We ran G0W0@r²SCAN, plus r²SCAN's shift by spin-orbit coupling on BiO(IO3) (Pca21) (on the r2SCAN+rVV10 structure) and found that its calculated energy band gap is 3.7 eV. Measurements on it find a band gap of 3.0 eV (powder, UV-vis diffuse reflectance).

We ran r²SCAN on carlinite (Tl2S) and found that its ΔH_f is -0.4 eV/atom. When Tl2S (R-3) is measured, the formation enthalpy is -97.1 kJ/mol (298 K).

When Nb2AlC MAX phase (P6_3/mmc, hexagonal) is calculated with revPBE+D3, the ΔH_f is -0.5 eV/atom.

When Y2Mo4O15 (P2_1/c, monoclinic) (r2SCAN-optimized structure) is calculated with HSE06 with spin-orbit coupling, the calculated energy band gap is 4.8 eV. Measurements on it find a band gap of 3.5 eV (monoclinic, powder, UV-vis diffuse reflectance).

We ran LAK on Tl3PS4 (Pnma, orthorhombic) and found that its V/N is 30 Å3/atom. In the lab, it shows a volume of 26.53 Å³/atom (diffraction).

When Ca3Ga3TaSi2O14 (P321, trigonal) is calculated with r²SCANh, the calculated energy band gap is 5.7 eV.

We ran HSEsol on MnP-type PtSi and found that its a-axis length is 5.585 Å, its lattice constant b is 3.549 Å and its cell parameter along the c axis is 5.917 Å. In the lab, PtSi (Pnma) shows a = 5.93 Å (oP8, on the paper's own axes).

When filled skutterudite CeOs4P12 is calculated with B3LYP, the effective isotropic shear modulus μ is 123 GPa, the orientation-averaged Young's modulus is 298 GPa, the polycrystalline Poisson's ratio ν is 0.209, the C11 is 336 GPa, the C12 is 88.1 GPa and the C13 is 88.1 GPa.

We ran PBE+D3 on Eu2O2(SO4) (C2/c, monoclinic) and found that its V/N is 13 Å3/atom. As measured, it has a volume of 12.36 Å³/atom (diffraction).

We ran optB86b-vdW on Cu3SbSe4 (I-42m) and found that its C33 is 78.1 GPa, its C44 is 26.6 GPa and its C66 is 24.1 GPa.

We ran PBE+D3 on Sr2ZnSn2OS6 (P-421m) and found that its V/N is 24 Å3/atom.

When Tl4Nb2S11 (P-1) is calculated with LAK, the ΔH_f is -0.7 eV/atom.